Calculated properties

## cubic NbAu7 [Fm-3m, cubic]
PET-OMat-S (machine-learned potential) results
volume: 18.0 Å³ per atom

## cubic Sc2RuNi [Fm-3m, cubic]
PET-OMat-S (machine-learned potential) results
volume: 16.2 Å³ per atom

## monoclinic C12H8AgN5O3 [C2, monoclinic], at 6 GPa
HSE06+D3 results
volume: 8.9 Å³ per atom
measured: C12H8AgN5O3 (C2) at ambient pressure: volume = 11.46 Å³/atom (293 K, diffraction)

## monoclinic CsSbF4 [C2, monoclinic]
r2SCAN results
volume: 21.7 Å³ per atom
measured: CsSbF4 (Pbam): volume = 20.03 Å³/atom (diffraction)